Compound; Symmetry; Case; measured; Theory; Remark; Result
tetragonal CoAuAgIn; I-4m2; under 3 GPa; -; GGA-PBEsol; -; volumetric strain -2.089 %
monoclinic C5H13O3P; P21/c; under 2 GPa; -; r2SCAN+rVV10; -; CBM effective mass 0.74 m_0
rhombohedral Ru3Ir2Ni2; R-3m; (10-10) in-plane biaxial strain of +2%; -; r2SCAN+rVV10; -; electronic DOS in a window of about ±0.2 eV centered on the Fermi energy 1.270 states/eV per atom
orthorhombic RuGa2; Fddd; (001) in-plane biaxial strain of +1%; -; GW (G0W0@r2SCAN); -; computed Eg^dir 1.466 eV
PtPdIr6Si4; Pm; -; -; BEEF-vdW; -; electronic DOS in a window of about ±0.4 eV centered on the Fermi energy 0.509 states/eV per atom
monoclinic ordered ScNbFeSi0.5Ge1.5; Cm; (100) in-plane biaxial strain of -0.75%; -; r2SCAN meta-GGA; -; volume per atom 16 Å^3/atom
cubic RhGe2; Fm-3m; -; -; r2SCAN meta-GGA; -; bulk modulus K 140 GPa
orthorhombic Re5Fe; Cmmm; -; -; GGA-PBEsol; -; lowest q = 0 optical phonon frequency ν_opt (minus sign if imaginary) 100.9 cm-1
tetragonal Nb3Co; P4/mmm; -; -; r2SCAN+rVV10; -; net magnetic moment μ 0.3 Bohr magnetons per atom
trigonal ReCl6; P-31m; -; -; r2SCAN+rVV10; -; "lattice parameter a 5.921 angstrom; c 5.435 angstrom; crystallographic density Dx 4.015 g/cc; avg. NN distance rNN 2.283 angstrom; minimum first-shell coordination distance d_min of Re 2.283 angstrom; maximum first-shell bond length around rhenium 2.283 angstrom"
orthorhombic AuIn; Pnma; uniaxial ε_[100] = +3.6%, ε⊥ = 0; unstrained AuIn (phase not stated): band gap 0 eV (a metal, no gap); HSE06 hybrid DFT; -; computed band gap 0.0 eV
SnHfS3Te; P3m1; on the lattice of SnPtS3Te; -; r2SCAN+rVV10; -; "avg. NN distance rNN 2.604 angstrom; avg. NN distance at the Hf site (6 neighbors) 2.544 angstrom"
CaAg2AlSe4; I222; on the lattice of BaAg2AlSe4; -; GGA-PBEsol; -; electronic DOS in a window of about ±0.2 eV centered on the Fermi energy 0.320 states/eV per atom
tetragonal Ba2TiSnO6; P4/mmm; +1.8% shear deformation between [001] and [110]; -; r2SCAN meta-GGA; -; "strain energy 1.580 meV/atom; shear stress τ 2.080 GPa"
tetragonal Cu3AlS4; I-42m; -; -; MACE-MPA-0 (machine-learned potential); -; E_f -0.5 eV per atom
tetragonal Co2PtTiSi2; P-4m2; -; -; rSCAN; -; electronic DOS in a window of about ±0.2 eV centered on the Fermi energy 0.980 states/eV per atom
La3TiAl2O9; P-3m1; -1.5% biaxial strain in the (11-20) plane; -; MACE-MPA-0 (machine-learned potential); -; volume per atom 11 Å^3/atom
tetragonal Ag2CoSnS4; I-4; (001) in-plane biaxial strain of -1%; -; HSE06 hybrid DFT; -; net magnetic moment μ 0.0 Bohr magnetons per atom
tetragonal Mg2SnS4; I-42m; +3.6% biaxial strain in (100), no Poisson relaxation; unstrained Mg2SnS4 (orthorhombic, Pnma): band gap 2.05 eV (approximate); HSE06 hybrid DFT; -; computed band gap 3.5 eV
orthorhombic Cs3Na6SbAs2O12; I222; -; -; SevenNet-0 (machine-learned potential); -; volume per atom 18 Å^3/atom
orthorhombic ordered AlP0.5As0.5; Pmn21; uniaxial [010] strain of -2.4%; -; mBJ; -; CBM effective mass 0.36 m_0
C12H16CdN2O8; C2/m; at 4.5 GPa; C12H16CdN2O8 (C2/m) at ambient pressure: volume 9.86 Å³/atom (293 K, diffraction); rVV10; -; volume per atom 8 Å^3/atom
Pt5PbGe; P4/mmm; -; -; r2SCAN meta-GGA; -; "stiffness matrix element C33 260.1 GPa; stiffness matrix element C44 55.65 GPa; νH 0.360; aggregate compressional wave velocity VP 3.939 km/s; transverse wave speed cT in a polycrystalline solid 1.840 km/s; θD from elastic constants 240.5 K"
rhombohedral KFeSe3; R-3m; -; -; PBEsol+DMFT; -; "largest paramagnetic-state d-shell local moment at long times 0.767 Bohr magnetons; largest instantaneous d-electron local moment 1.903 Bohr magnetons"
tetragonal PbCdF4; P4/mmm; -; -; optPBE-vdW; -; computed band gap 3.0 eV
orthorhombic Mg4Pd3Cu; Pmmm; -; -; HSE06 hybrid DFT; doubtful: it includes the strain energy of another functional's geometry; total energy with respect to the I4/mmm-ordered phase -0.588 meV/atom
orthorhombic Sc4SnSe3; Cmmm; -; -; r2SCAN meta-GGA; -; "lattice parameter a 7.924 angstrom; lattice parameter b 11.17 angstrom; c 3.923 angstrom; crystallographic density Dx 5.120 g/cc; avg. NN distance rNN 2.773 angstrom; minimum first-shell coordination distance d_min of Sc 2.749 angstrom"
rhombohedral W2CoCuAl4; R-3m; -; -; vdW-DF-cx; -; volume per atom 14 Å^3/atom
hexagonal YIrP; P-6m2; -; -; vdW-DF3-opt1; -; lowest q = 0 optical phonon frequency ν_opt (minus sign if imaginary) 116.0 cm-1
tetragonal BeCaO2; I-42d; -; -; r2SCAN meta-GGA; -; CBM effective mass 3.06 m_0
Cd2Mg5S4Se3; R3m; -; -; GGA-PBEsol; -; CBM effective mass 0.18 m_0
orthorhombic Rb2MnBr4; Fmmm; uniaxial [001] strain of +2%; -; optPBE-vdW; -; largest single-site spin moment (m_max) 4.319 Bohr magnetons